First-principles data

We ran r²SCAN on TiTaAgAl5 [No. 123] and found that its cell volume per atom is 16.2 Å3/atom.
In experiments on LuTaO4 (P2/c), the volume is 11.92 Å³/atom (diffraction). We ran HSE06 on LuTaO4 [No. 119] and found that its cell volume per atom is 14.3 Å3/atom.
When Hf3ZrAl2 [P-3m1] is calculated with r²SCAN, the cell volume per atom is 19.9 Å3/atom.
When Ga2AlAs3 [No. 156] is calculated with GGA-PBEsol, the cell volume per atom is 22.8 Å3/atom.